Calculations on GaAl2Sb3 (space group P3m1) with DFT-PBE yield an average volume per atom of 30.2 Å^3/atom.
Calculations on w-BN with PBE+D3(BJ) yield an average volume per atom of 5.9 Å^3/atom. Experiment gives BN (F-43m) a volume of 5.91 Å³/atom (diffraction).
Calculations on rhombohedral BaFe₂HfO₆ (space group R3, rhombohedral) ((0001) biaxial strain, ε = -2.4%) with DFT-PBEsol yield an average volume per atom of 11.7 Å^3/atom.
Calculations on monoclinic ordered W₀.₁₂₅Mo₀.₈₇₅ (space group P2/m, monoclinic) ((100) biaxial strain, ε = +0.8%) with MACE-MPA-0 (machine-learned potential) yield an average volume per atom of 15.8 Å^3/atom.
With MACE-MPA-0 (machine-learned potential), we obtain for tetragonal Ag₃In₄ (space group I4/mmm, tetragonal) (uniaxial [001] strain of -0.75%) an average volume per atom of 22.8 Å^3/atom.
With DFT-PBE, we obtain for rhombohedral BiAlO₃ (space group R3c, rhombohedral) an average volume per atom of 11.4 Å^3/atom.
With GFN1-xTB (tight binding), we obtain for GaAl2P3 (space group P3m1) an average volume per atom of 21.8 Å^3/atom.
With MACE-MPA-0 (machine-learned potential), we obtain for HfZrTi2Se8 (space group Pmm2) an average volume per atom of 25.7 Å^3/atom.
With GFN1-xTB (tight binding), we obtain for LiAg3Cl4 (space group P-43m) (-2% biaxial strain in the (001) plane) an average volume per atom of 24.4 Å^3/atom.
Calculations on trigonal ZnSiN₂ (space group P3m1, trigonal) with DFT-PBEsol yield an average volume per atom of 10.5 Å^3/atom.
Calculations on Ga2AsSb (space group Pmm2) (-2% biaxial strain in the (001) plane) with DFT-PBE yield an average volume per atom of 26.3 Å^3/atom.
Calculations on orthorhombic CdIn₂S₄ (space group Aem2, orthorhombic) with PET-OMat-S (machine-learned potential) yield an average volume per atom of 27.1 Å^3/atom. Experiment gives CdIn2S4 (Fd-3m) a volume of 22.48 Å³/atom (diffraction).
With MACE-MPA-0 (machine-learned potential), we obtain for BaAu5 (space group P6/mmm) an average volume per atom of 23.0 Å^3/atom. Experiment gives it a volume of 21.23 Å³/atom (diffraction).
Calculations on orthorhombic TaNBr (space group Cmmm, orthorhombic) (at p = 4 GPa) with SevenNet-0 (machine-learned potential) yield an average volume per atom of 16.4 Å^3/atom.
Calculations on Pb2Cd2SnTe5 (space group R3m) with DFT-r2SCAN yield an average volume per atom of 31.5 Å^3/atom.
Calculations on tetragonal Zr₂PtNi (space group P4/mmm, tetragonal) with DFT-PBEsol yield an average volume per atom of 17.1 Å^3/atom.
With PET-OMAD-S (machine-learned potential), we obtain for cubic Li₂PtGa (space group F4̄3m, cubic) an average volume per atom of 13.4 Å^3/atom. In experiments on it, the volume is 13.97 Å³/atom (diffraction).
With DFT-PBEsol, we obtain for tetragonal GaNbO₄ (space group P4̄m2, tetragonal) an average volume per atom of 10.2 Å^3/atom. Measurements on GaNbO4 (C2) find a volume of 12.59 Å³/atom (diffraction).
With optB86b-vdW, we obtain for hexagonal TaC (space group P6₃/mmc, hexagonal) an average volume per atom of 13.1 Å^3/atom. As measured, TaC (Fm-3m) has a volume of 11.04 Å³/atom (diffraction).
Calculations on trigonal HfW₃Mo₂N₆ (space group P3̄m1, trigonal) with SevenNet-0 (machine-learned potential) yield an average volume per atom of 10.5 Å^3/atom.
With DFT-PBEsol, we obtain for trigonal Co₃NiSiPb (space group P3m1, trigonal) (uniaxial [0001] strain of -1%) an average volume per atom of 12.7 Å^3/atom.
With DFT-PBEsol, we obtain for pyrochlore KOs₂O₆ an average volume per atom of 14.2 Å^3/atom. In experiments on it, the volume is 14.25 Å³/atom (diffraction).
With DFT-PBEsol, we obtain for orthorhombic ordered Ta₀.₈Nb₀.₂N (space group Amm2, orthorhombic) ((001) biaxial strain, ε = -1%) an average volume per atom of 10.5 Å^3/atom.
With PBE+U, we obtain for BaGe2V2O8 (space group P-3m1) an average volume per atom of 18.4 Å^3/atom.
With PET-OMat-S+D3(BJ) (machine-learned potential), we obtain for monoclinic Hf₂ZrS₆ (space group C2/m, monoclinic) ((001) biaxial strain, ε = -3%) an average volume per atom of 20.7 Å^3/atom.
With EAM (force field), we obtain for monoclinic Zr₄Mo₅Fe₃ (space group C2/m, monoclinic) (uniaxial [010] strain of -1%) an average volume per atom of 16.4 Å^3/atom.
Calculations on WS3 (space group Cmcm) with DFT-PBEsol yield an average volume per atom of 25.7 Å^3/atom.
With SevenNet-l3i5 (machine-learned potential), we obtain for trigonal ordered Mg₀.₅Zn₀.₅Se (space group P3m1, trigonal) (uniaxial [0001] strain of +0.75%) an average volume per atom of 25.5 Å^3/atom.
Calculations on fcc Cu with RPBE yield an average volume per atom of 12.4 Å^3/atom. Measurements on it find a volume of 11.81 Å³/atom (diffraction).
Calculations on rhombohedral InGaAl₂O₆ (space group R3, rhombohedral) with PBE+D3(BJ) yield an average volume per atom of 9.9 Å^3/atom.
With MACE-MPA-0+D3(BJ) (machine-learned potential), we obtain for tetragonal Sn₂SiGeO₈ (space group I4̄, tetragonal) an average volume per atom of 10.2 Å^3/atom.
With DFT-PBE, we obtain for InGaAl2N4 (space group P-42m) an average volume per atom of 12.1 Å^3/atom.